We ran r²SCAN on AgBPt (P-3m1) and found that its unit cell dimension a is 2.971 Å, its unit cell dimension c is 21.03 Å, its calculated density is 12.96 g/cc, its mean nearest-neighbour distance is 2.239 Å, its shortest center-to-vertex distance in the Pt coordination polyhedron is 2.180 Å and its distance from platinum to the furthest atom in its first coordination sphere is 2.202 Å. Experimentally, C2H8N2 (P21/c) has a = 5.065, b = 7.181, c = 5.508 Å (224 K, X-ray diffraction, on the paper's own axes). When C2H8N2 (P21/c) (at 1 GPa) is calculated with HSE06+D3, the unit cell dimension a is 4.883 Å, the lattice parameter b is 4.968 Å, the unit cell dimension c is 6.938 Å, the calculated density is 1.262 g/cc, the mean nearest-neighbour distance is 1.055 Å and the shortest center-to-vertex distance in the C coordination polyhedron is 1.093 Å. When Cs2PuO2Cl4 (C2/m) is measured, a = 11.785, b = 7.693, c = 5.729 Å (single crystal, 100 K, single-crystal X-ray diffraction, on the paper's own axes). We ran PBEsol on Cs2PuO2Cl4 (C2/m) and found that its unit cell dimension a is 11.80 Å, its lattice parameter b is 7.536 Å, its unit cell dimension c is 5.815 Å, its calculated density is 4.455 g/cc, its mean nearest-neighbour distance is 2.499 Å and its ∠(a, c) of the conventional cell is 99.71 °. When CdPb3S2Se2 (R3m) (-0.75% biaxial strain in the (11-20) plane) is calculated with HSE06, the unit cell dimension a is 4.185 Å, the unit cell dimension c is 40.87 Å, the calculated density is 7.624 g/cc, the mean nearest-neighbour distance is 2.905 Å, the shortest center-to-vertex distance in the Pb coordination polyhedron is 2.939 Å and the distance from lead to the furthest atom in its first coordination sphere is 3.052 Å. When Ge2Ni4Si2Ti3 (Immm) is calculated with r²SCAN, the unit cell dimension a is 3.730 Å, the lattice parameter b is 6.334 Å, the unit cell dimension c is 12.29 Å, the calculated density is 6.631 g/cc, the mean nearest-neighbour distance is 2.395 Å and the shortest center-to-vertex distance in the Si coordination polyhedron is 2.288 Å. Measurements on RuB (P-6m2) at ambient pressure find a = 2.851, c = 2.855 Å (experimental value quoted from the source's ref. 10). When RuB (P-6m2) (at 6 GPa) is calculated with r²SCAN, the unit cell dimension a is 2.840 Å, the unit cell dimension c is 2.834 Å, the calculated density is 9.382 g/cc, the mean nearest-neighbour distance is 2.167 Å, the shortest center-to-vertex distance in the B coordination polyhedron is 2.167 Å and the distance from boron to the furthest atom in its first coordination sphere is 2.167 Å. We ran rVV10 on C18H10Cl2N2O4 (P2_1/c) and found that its unit cell dimension a is 12.13 Å, its unit cell dimension c is 17.44 Å, its calculated density is 1.779 g/cc, its mean nearest-neighbour distance is 1.211 Å and its ∠(a, c) of the conventional cell is 114.2 °. Experiment gives AlAu (monoclinic B31, P21/m) a density of 10.7 g/cm³. We ran r²SCAN on AlAu (Cmcm) and found that its unit cell dimension a is 3.194 Å, its lattice parameter b is 10.30 Å, its unit cell dimension c is 4.094 Å, its calculated density is 11.05 g/cc and its mean nearest-neighbour distance is 2.565 Å.